Compound & Space group & Case & Theory & Remark & Result & expt. \\
\hline
half-Heusler TaFeSb & - & uniaxial [110] strain of -3% & GGA-PBE & doubtful & electron band mass 0.33 m_e & - \\
HfNbGe4 & F222 & - & r²SCAN & - & crystal density 9.214 g/cm³; ⟨dNN⟩ 2.667 Å; lattice parameter along the a axis 5.131 Å; length of lattice vector b 8.818 Å; lattice parameter c 8.954 Å; average distance from the Hf site to its 10 nearest neighbors 2.850 Å & - \\
Sn2WSiO8 & R3m & at 2 GPa & HSEsol & - & calculated direct band gap 3.328 eV & - \\
InGa2AlO6 & R3 & -1% biaxial strain in the (0001) plane & WC & - & mean atomic volume 10.1 A^3/atom & - \\
Mg3CdZn4O8 & Pm & - & LDA & doubtful: it includes the strain energy of another functional's geometry & enthalpy of formation -1.96 eV atom⁻¹ & - \\
WSO6 & I4/mmm & at 7.5 GPa & r²SCAN+rVV10 & - & calculated direct band gap 1.585 eV & - \\
Cd2Zn2S3Se & P3m1 & -1.5% biaxial strain in the (0001) plane & GLLB-SC & - & calculated E_gap 1.74 eV & - \\
SnSi3C4 & Amm2 & uniaxial [001] strain of +3% & GGA-PBE & - & largest Si–ligand distance in the first coordination shell 2.016 Å; avg. transverse strain εT -0.736 % & - \\
MgCd2Zn2S5 & R3m & - & GGA-PBE & - & electron band mass 0.16 m_e & - \\
MoZrTi2Si4 & Pmmm & on the lattice of HfZrTi2Si4 & GGA-PBE & - & mean density of states in a window of roughly ±0.2 eV centred on EF 0.589 states/eV per atom & - \\
Al2CO & P-6m2 & at 9 GPa & SevenNet-0+D3(BJ) (machine-learned potential) & without LO-TO splitting & maximum zone-center phonon frequency (no LO-TO splitting) 772 1/cm & - \\
GeSi5N8 & R-3m & -2% biaxial strain in the (0001) plane & HSE06@PBE & - & calculated E_gap 3.97 eV & - \\
SrAl2NbO6 & R32 & - & SevenNet-0 (machine-learned potential) & without LO-TO splitting & maximum zone-center phonon frequency (no LO-TO splitting) 805 1/cm & - \\
Pt2SiGe & Pmc21 & uniaxial [100] strain of +1.5% & GGA-PBE & - & mean density of states in a window of roughly ±0.2 eV centred on EF 0.245 states/eV per atom; strain energy per atom 1.298 meV/atom; longitudinal stress in uniaxial tension (+) or compression (−) 1.884 GPa & - \\
InGa3Al2N6 & P3m1 & - & GGA-PBEsol & - & lattice parameter along the a axis 3.210 Å; lattice parameter c 15.75 Å; crystal density 5.460 g/cm³; ⟨dNN⟩ 1.934 Å & - \\
ZrTi3S8 & C222 & - & SCAN & - & mean density of states in a window of roughly ±0.4 eV centred on EF 0.131 states/eV per atom & - \\
InGa6AlN8 & Cm & uniaxial [100] strain of +3%, laterally clamped & LAK & - & electron band mass 0.19 m_e & - \\
GaAl6As5Sb2 & R3m & (0001) biaxial strain, ε = +1.6% & GGA-PBEsol & - & strain energy per atom 5.248 meV/atom; average in-plane normal stress (+ tensile, − compressive) 2.109 GPa & - \\
IrCo2NiSi8 & R3m & - & SevenNet-l3i5 (machine-learned potential) & - & lowest zone-center optical phonon frequency (negative if imaginary) 47.53 1/cm & - \\
NaH2As3O9 & P-1 & (001) biaxial strain, ε = -0.5% & GGA-PBEsol & - & largest O–ligand distance in the first coordination shell 1.860 Å; out-of-plane strain normal to (001) 0.431 % & - \\
InVTe4 & P-6m2 & alternating spin-up and spin-down (0001) planes & LDA & - & mean density of states in a window of roughly ±0.4 eV centred on EF 0.726 states/eV per atom; max. atomic spin moment ms 1.068 Bohr magnetons & - \\
SnSiO4 & C2 & -0.75% uniaxial strain along [010] & GGA-PBEsol & - & calculated direct band gap 2.994 eV & - \\
In2GaAlSb4 & P3m1 & - & r²SCAN & without LO-TO splitting & maximum zone-center phonon frequency (no LO-TO splitting) 311 1/cm & - \\
Ge4Si5C5 & Cm & uniaxial [100] strain of -2.4% & PET-OMat-S (machine-learned potential) & - & mean atomic volume 13.8 A^3/atom & - \\
TiWS2Se2 & - & sheet & PET-OMat-S (machine-learned potential) & - & enthalpy of formation -0.81 eV atom⁻¹ & - \\
hcp Ru & - & at 8 GPa & GFN1-xTB (tight binding) & - & mean atomic volume 13.6 A^3/atom & Ru (P63/mmc) at ambient pressure: volume 13.57 Å³/atom (diffraction) \\
SiGe & P3m1 & +1.5% biaxial strain in the (11-20) plane & MACE-MPA-0 (machine-learned potential) & - & strain energy per atom 4.822 meV/atom; average in-plane normal stress (+ tensile, − compressive) 2.311 GPa & - \\
In4PAs3 & Cmm2 & +3.6% biaxial strain in the (100) plane & GGA-PBE & - & lattice parameter along the a axis 8.496 Å; length of lattice vector b 17.95 Å; lattice parameter c 6.347 Å; crystal density 4.906 g/cm³; ⟨dNN⟩ 2.665 Å; minimum first-shell distance around As 2.689 Å & - \\
CrMoN2 & P-3m1 & P-3m1-type order, 25% pairs of dissimilar atoms & GGA-PBEsol & doubtful: the cells may differ in a second way, such as a distortion that only some of them made, so their differences needn't come from the stated change & mean density of states in a window of roughly ±0.4 eV centred on EF 0.648 states/eV per atom; relative energy E_rel (reference: Cm ordering) -10.98 meV/atom & - \\
AlGaNAs & R3m & - & GGA-PBE & - & enthalpy of formation -0.33 eV atom⁻¹ & - \\
PtCo3Si4 & Amm2 & (010) biaxial strain, ε = +1.5% & MACE-MPA-0 (machine-learned potential) & - & strain energy per atom 3.232 meV/atom; average in-plane normal stress (+ tensile, − compressive) 2.895 GPa & - \\
Co3Ni5Ge2Si2 & P3m1 & - & GGA-PBE & - & mean density of states in a window of roughly ±0.4 eV centred on EF 0.685 states/eV per atom & - \\